With DFT-PBE, we obtain for monoclinic V₄Ba₃O₁₃ (C2/c, No. 15) (remark: it relaxed far from the starting structure) a formation energy from the elements of -2.76 eV atom⁻¹.
With DFT-PBE, we obtain for Heusler AlZrPd₂ a formation energy from the elements of -0.81 eV atom⁻¹.
Calculations on 1T-ZrSe2 (P-3m1) with optB86b-vdW yield a formation energy from the elements of -1.37 eV atom⁻¹.
With MACE-MPA-0 (a learned potential that was trained on PBE), at its own relaxed structure and not DFT's, we obtain for Ni2ZrAl (Fm-3m) a formation energy from the elements of -0.59 eV atom⁻¹.
Measurements on Pt2V (Immm) find a formation enthalpy of -111.6 kJ/mol (direct synthesis calorimetry at 1473 K). Calculations on MoPt2-type Pt₂V with rev-vdW-DF2 yield a formation energy from the elements of -0.56 eV atom⁻¹.
With PET-OMATPES (a learned potential that was trained on r²SCAN), at its own relaxed structure and not DFT's, we obtain for CrB-type ScSi (Cmcm, No. 63) a formation energy from the elements of -0.85 eV atom⁻¹.
With revPBE+D3, we obtain for stannite SnCdCu₂Se₄ a formation energy from the elements of -0.25 eV atom⁻¹.
Calculations on orthorhombic Tl₃PS₄ (Pnma, No. 62) with r²SCAN, corrected for spin-orbit coupling yield a formation energy from the elements of -0.47 eV atom⁻¹.
Experimentally, CuN3 (I41/a) has a formation enthalpy of 281.3 kJ/mol (thermochemical measurement). Calculations on tetragonal CuN₃ (I4₁/a, No. 88) with revPBE+D3 yield a formation energy from the elements of 0.71 eV atom⁻¹.
In experiments on TiTe2 (P-3m1), the formation enthalpy is -50.9 kcal/mol. Calculations on 1T-TiTe2 (P-3m1) with r²SCAN+rVV10 yield a formation energy from the elements of -0.83 eV atom⁻¹.
Calculations on SrTa2O6 (Pnma) with r²SCAN, corrected for spin-orbit coupling yield a formation energy from the elements of -3.29 eV atom⁻¹.
Calculations on orthorhombic PbFeO₄B (Pnma, No. 62) with HSE06, corrected for spin-orbit coupling yield a formation energy from the elements of -1.83 eV atom⁻¹.
Calculations on orthorhombic HgBaS₂ (Pmc2₁, No. 26) with r²SCAN0 yield a formation energy from the elements of -1.48 eV atom⁻¹.
Measurements on Cu2Sb (P4/nmm) find a formation enthalpy of -11.7 kJ/mol (298 K). Calculations on cuprostibite (Cu₂Sb) with PET-OMATPES (a learned potential that was trained on r²SCAN), at its own relaxed structure and not DFT's yield a formation energy from the elements of 0.02 eV atom⁻¹.
With HSEsol, we obtain for orthorhombic SnZrS₃ (Pnma, No. 62) a formation energy from the elements of -1.25 eV atom⁻¹.
Measurements on AlNi (Pm-3m) find a formation enthalpy of -118.4 kJ/mol (cubic, 298 K). Calculations on B2 AlNi (Pm3̄m, No. 221) with DFT-PBEsol yield a formation energy from the elements of -0.67 eV atom⁻¹.
With DFT-PBEsol, we obtain for defect chalcopyrite HgGa2Se4 (I-4) a formation energy from the elements of -0.49 eV atom⁻¹.
When KBO2 (R-3c) is measured, the formation enthalpy is -994.96 kJ/mol (298 K). With MACE-MPA-0 (a learned potential that was trained on PBE), at its own relaxed structure and not DFT's, we obtain for rhombohedral KBO₂ (R3̄c, No. 167) a formation energy from the elements of -2.27 eV atom⁻¹.
When FeSmO3 (Pnma) is measured, the formation enthalpy is -1367 kJ/mol (compiled experimental thermochemistry). Calculations on orthoferrite FeSmO₃ (Pnma, No. 62) with DFT-PBE yield a formation energy from the elements of -2.38 eV atom⁻¹.
Experimentally, Ni3Nb (Pmmn) has a formation enthalpy of -0.33 eV per atom (give or take 0.049, by calorimetry). With MACE-MPA-0 (a learned potential that was trained on PBE), at its own relaxed structure and not DFT's, we obtain for delta-Ni₃Nb a formation energy from the elements of -0.30 eV atom⁻¹.
Calculations on YInO3 (P63cm) with revPBE+D3 yield a formation energy from the elements of -2.57 eV atom⁻¹.
Calculations on cubic TaYBa₂O₆ with DFT (LDA) yield a formation energy from the elements of -3.54 eV atom⁻¹.
Experimentally, PtHf (Cmcm) has a formation enthalpy of -226 kJ/mol (experimental value quoted from Gachon et al.). With r²SCAN+rVV10, we obtain for B33 PtHf (Cmcm, No. 63) a formation energy from the elements of -1.21 eV atom⁻¹.
Calculations on kesterite ZnCu₂GeS₄ with vdW-DF3-opt2 yield a formation energy from the elements of -0.50 eV atom⁻¹.